{"formula": "α-CdSO₄", "xc": "r2SCAN+rVV10", "G [GPa]": 31, "elastic modulus (E) [GPa]": 83}
{"formula": "Na₂BaCdP₂", "sg": "Pmc2₁", "xc": "r2SCAN+rVV10", "G [GPa]": 15.8, "elastic modulus (E) [GPa]": 41.7}
{"formula": "C40 VSi2", "sg": "P6222", "case": "no spin", "xc": "r2SCAN", "G [GPa]": 163, "elastic modulus (E) [GPa]": 379, "experiment": "VSi2 (P6222): shear modulus = 142 GPa, Young's modulus = 342.6 GPa (single crystal, Hill average of measured single-crystal elastic constants)"}
{"formula": "Heusler Ni2NbGa", "sg": "Fm-3m", "xc": "r2SCAN", "G [GPa]": 49, "elastic modulus (E) [GPa]": 136}
{"formula": "TbAuSn", "sg": "P6₃mc", "xc": "r2SCAN", "G [GPa]": 48, "elastic modulus (E) [GPa]": 121}
{"formula": "MoP₂", "sg": "Cmc2₁", "xc": "r2SCAN", "G [GPa]": 135, "elastic modulus (E) [GPa]": 325}
{"formula": "Zr₃Pd₄Cd", "sg": "Im3̄m", "xc": "r2SCAN", "G [GPa]": 16, "elastic modulus (E) [GPa]": 46}
{"formula": "LuAgPb", "sg": "P-62m", "xc": "r2SCAN", "G [GPa]": 34, "elastic modulus (E) [GPa]": 89}
{"formula": "KWMoO₆", "sg": "F4̄3m", "xc": "PBE", "G [GPa]": 122, "elastic modulus (E) [GPa]": 305}
{"formula": "RbRh₂Sb₂", "sg": "I4/mmm", "xc": "r2SCAN", "G [GPa]": 25, "elastic modulus (E) [GPa]": 62}
{"formula": "Mn₄C", "sg": "Pm3̄m", "xc": "r2SCAN", "G [GPa]": 93.9, "elastic modulus (E) [GPa]": 215}
{"formula": "La₄ZrSnSb₄", "sg": "I4/m", "xc": "r2SCAN", "G [GPa]": 32, "elastic modulus (E) [GPa]": 82}